DFT results

When Mg$_{4}$P$_{6}$Sb$_{12}$S [#217] is calculated with r²SCAN, the electronic DOS in a window of about ±0.4 eV centered on the Fermi energy is 0.305 states/eV per atom.
When TiMoC [#157] is calculated with PBEsol, the K$_{0}$ is 256 GPa.
When Sr$_{3}$PtO$_{4}$ [#139] is calculated with PBEsol, the average volume per atom is 15.3 A^3/atom.
We ran GFN1-xTB (tight binding) on ordered Si$_{0.5}$Sn$_{0.5}$ [#166] ([0001] axis strained uniaxially by +1%) and found that its total energy per atom referenced to zero strain is 0.758 meV/atom and its applied uniaxial stress (σ > 0 for tension) is 0.841 GPa.
When YCoC$_{2}$ [#38] is calculated with PBEsol, the average volume per atom is 11.7 A^3/atom.
We ran SevenNet-l3i5 (machine-learned potential) on MoTa$_{2}$NbC$_{4}$ [#123] and found that its lowest q = 0 optical phonon frequency ν$_{opt}$ (minus sign if imaginary) is -163.4 cm^-1.
When ZrSi4C5 [P3m1] (on the lattice of TiSi4C5) is calculated with PBEsol+SOC, the theoretical E$_{g}$ (direct) is 1.033 eV.
When rock-salt ZrN [Fm-3m] (-1.5% biaxial strain in the (111) plane) is calculated with LDA, the average volume per atom is 11.4 A^3/atom. Experimentally, unstrained ZrN (Fm-3m) has a volume of 11.99 Å³/atom (diffraction).
When CsPbI$_{3}$ [#140] is calculated with PBEsol (remark: without LO-TO splitting), the highest-frequency Γ mode without LO–TO splitting is 115 cm^-1.
When Zr$_{2}$CdN [#63] is calculated with optB88-vdW, the electronic DOS in a window of about ±0.2 eV centered on the Fermi energy is 0.546 states/eV per atom.
When Ca$_{3}$S$_{2}$Se [#164] is calculated with PBEsol, the static k value is 11.8.
We ran LDA on CdHg$_{2}$STe$_{2}$ [#156] and found that its average volume per atom is 29.9 A^3/atom.
When Y3PdHg2 [P-3m1] is calculated with HSE06, the electronic DOS in a window of about ±0.2 eV centered on the Fermi energy is 0.426 states/eV per atom, the Hill shear modulus is 33.93 GPa, the E$_{Hill}$ is 88.68 GPa, the elastic modulus C$_{11}$ is 121.5 GPa, the elastic modulus C$_{12}$ is 58.28 GPa and the elastic modulus C$_{13}$ is 48.59 GPa.
When MgSc$_{2}$In [#123] is calculated with LAK (remark: doubtful: it includes the strain energy of another functional's geometry), the heat of formation is -0.32 eV per atom.
We ran MACE-MPA-0 (machine-learned potential) on Au2AgSn [I-4m2] and found that its lowest q = 0 optical phonon frequency ν$_{opt}$ (minus sign if imaginary) is 53.29 cm^-1.
We ran BEEF-vdW on ordered Hf$_{0.75}$Zr$_{0.25}$Cl$_{2}$ [#160] and found that its hole effective mass (harmonic mean over directions) is 0.628 m₀, its Hill shear modulus is 19.75 GPa, its E$_{Hill}$ is 49.67 GPa, its elastic modulus C$_{11}$ is 135.7 GPa, its elastic modulus C$_{12}$ is 23.56 GPa and its elastic modulus C$_{13}$ is 8.93 GPa.
We ran PBEsol on Ti$_{3}$Cu$_{4}$ [#139] ([001] axis strained uniaxially by -1%) and found that its electronic DOS in a window of about ±0.2 eV centered on the Fermi energy is 0.537 states/eV per atom, its spin polarization ratio near the Fermi energy is 3.71 %, its largest atomic spin magnetic moment is 0.239 μ_B, its total energy per atom referenced to zero strain is 0.629 meV/atom and its applied uniaxial stress (σ > 0 for tension) is -1.614 GPa. As measured, unstrained Ti3Cu4 (I4/mmm) has an ordered moment of 0.17 μB (single crystal, for Ti, 5 K, single-crystal neutron diffraction).
When CuMgPtSb [#216] is calculated with N12 (remark: without LO-TO splitting), the highest-frequency Γ mode without LO–TO splitting is 227 cm^-1.
When RbCdClBr$_{2}$ [#11] ((001) in-plane biaxial strain of -1.5%) is calculated with LDA, the average volume per atom is 29.2 A^3/atom.
We ran HSE06 on Na$_{2}$La$_{4}$Ta$_{2}$S$_{11}$O [#1] (P = 1.5 GPa) and found that its theoretical electronic band gap is 2.22 eV.
When Ti$_{2}$Al$_{3}$Ag$_{3}$ [#6] is calculated with HSE06 (remark: doubtful: the cells may differ in a second way, such as a distortion that only some of them made, so their differences needn't come from the stated change), the electronic DOS in a window of about ±0.4 eV centered on the Fermi energy is 0.412 states/eV per atom and the maximum zone-centre vibrational frequency of the computational cell is 333.3 cm^-1.
We ran PBEsol on In6AlAs6Sb [R3m] and found that its lowest q = 0 optical phonon frequency ν$_{opt}$ (minus sign if imaginary) is 23.28 cm^-1.
We ran PET-OMat-S (machine-learned potential) on ordered ScZr$_{0.5}$Ti$_{0.5}$Cu$_{4}$ [#139] (with the lattice vectors of Sc$_{2}$ZrTiAg$_{8}$) (remark: without LO-TO splitting) and found that its highest-frequency Γ mode without LO–TO splitting is 168 cm^-1.
We ran r²SCAN on In$_{2}$Ga$_{2}$NAs$_{3}$ [#8] and found that its heat of formation is -0.27 eV per atom.
We ran r²SCAN on NaScSe$_{2}$ [#160] and found that its mean electronic dielectric constant ε$_{∞}$ is 6.270 and its static refractive index n(0) averaged over directions is 2.504.
When Mg$_{3}$GaO [#221] is calculated with SevenNet-l3i5 (machine-learned potential), the polycrystalline longitudinal sound velocity is 6.023 km/s, the transverse elastic wave velocity in the polycrystal is 3.067 km/s and the Debye temperature from elastic constants is 413.4 K.
When FePd$_{2}$Rh [#119] (P = 4 GPa) is calculated with rev-vdW-DF2, the electronic DOS in a window of about ±0.2 eV centered on the Fermi energy is 1.301 states/eV per atom, the mean carrier speed at the Fermi energy is 2.465 10⁵ m/s, the spin polarization ratio near the Fermi energy is 6.32 % and the largest atomic spin magnetic moment is 3.023 μ_B.
We ran PET-MAD-S 1.6 (machine-learned potential) on RbN$_{3}$ [#166] and found that its average volume per atom is 23.7 A^3/atom.
When LiBaSrO$_{6}$I [#146] is calculated with MACE-MPA-0 (machine-learned potential), the average volume per atom is 13.6 A^3/atom.
When Na$_{2}$AgCl$_{3}$ [#71] is calculated with PBEsol+D3(BJ), the lowest q = 0 optical phonon frequency ν$_{opt}$ (minus sign if imaginary) is 54.52 cm^-1.
We ran PET-OMAD-S (machine-learned potential) on ordered Ta$_{0.75}$Nb$_{0.25}$ [#63] and found that its lowest q = 0 optical phonon frequency ν$_{opt}$ (minus sign if imaginary) is 69.12 cm^-1.
When La2ScCu [P4mm] (on the lattice of La2ScAg) is calculated with N12, the resistivity–mean free path product in the basal plane is 11.85 10⁻¹⁶ Ω m² and the ρλ along the c-axis is 17.93 10⁻¹⁶ Ω m².